At the rSCAN level, nickel monosulfide [P6_3/mmc] (lattice fixed to that of NiSe) shows a net magnetic moment of 0.74 μB per atom.
At the optB88-vdW level, the tantalum molybdenum nitride TaMoN2 [P3m1] shows a density of states within about 0.2 eV of the Fermi level of 0.600 states/eV per atom.
At the DFT-LDA level, the rhenium bismuth oxide ReBiO4 [Cmcm] (under uniaxial strain of -1% in the [001] direction) shows a lattice constant a of 3.838 Å, a lattice constant b of 15.01 Å, a lattice constant c of 5.412 Å, a density of 9.780 g/cm³, a mean distance to the nearest neighbour of 1.986 Å and a shortest distance from Re to its first shell of neighbours of 1.858 Å. Measurements on ReBiO4 (Cmcm) find a = 3.839, b = 14.914, c = 5.534 Å (diffraction, on the paper's own axes).
At the PBE+D3 level, cubic potassium antimonide (external pressure of 4 GPa) shows a volume of 31.1 Å³ per atom. Measurements on K3Sb (Fm-3m) at ambient pressure find a volume of 38.29 Å³/atom (diffraction).
According to GGA-PBE, nickel diarsenide [C2/c] (under uniaxial strain of +2% in the [001] direction) has a lowest optical phonon at the zone centre (negative if imaginary) of -56.38 cm⁻¹.
At the HSE06@PBE level, Ba2F2ClI [P4mm] (+1% uniaxial strain along [110]) shows a calculated smallest direct gap of 5.522 eV.
At the GGA-PBEsol level, Zn4S3Se [P3m1] (biaxially strained by +1.5% in the (11-20) plane) shows a static dielectric constant of 9.5.
At the GGA-PBE level, copper indium sulfide [P3m1] shows a density of 4.580 g/cm³, a mean distance to the nearest neighbour of 2.377 Å, a lattice constant a of 3.947 Å, a lattice constant c of 6.515 Å and a mean distance from the S site to its 4 nearest neighbours of 2.443 Å. When CuInS2 (chalcopyrite, I-42d) is measured, the density is 4.75 g/cm³.
At the GGA-PBEsol level, InAlB2N4 [P3m1] shows a volume of 9.2 Å³ per atom.
At the GGA-PBE level, L11 PtCu [R-3m] (+2% uniaxial strain along [0001]) shows a density of states within about 0.2 eV of the Fermi level of 0.430 states/eV per atom, a mean Fermi velocity of 7.558 10⁵ m/s, an energy relative to the unstrained cell of 4.533 meV/atom and a uniaxial stress, positive in tension of 4.969 GPa.
According to GGA-PBEsol, Zn4Se3Te [P3m1] has a mean electron effective mass of 0.09 electron masses.
According to GGA-PBE, GeF2 [Pnma] has a lowest optical phonon at the zone centre (negative if imaginary) of -100.4 cm⁻¹.
According to GGA-PBE, Pb2P2S7 [C2] (under uniaxial strain of -1% in the [001] direction) (remark: doubtful: it relaxed to a cell whose proportions differ from the given one's by over 8%) has a hole mass (harmonic mean over directions) of 1.038 m_e, an energy relative to the unstrained cell of 0.155 meV/atom and a uniaxial stress, positive in tension of -0.206 GPa.
According to GGA-PBEsol, ScYAl2O6 [I-42m] has a volume of 9.7 Å³ per atom.
At the WC level, CoSn intermetallic [P6_3/mmc] shows a density of states at the Fermi level of 0.775 states/eV per atom, a mean Fermi velocity of 4.434 10⁵ m/s, a spin polarisation near the Fermi level of -35.33 % and a largest spin moment on one atom of 0.815 μB.
At the PET-OMat-S (machine-learned potential) level, WMo2 intermetallic [P-3m1] (biaxially strained by +2.4% in the (0001) plane) shows a volume of 16.4 Å³ per atom.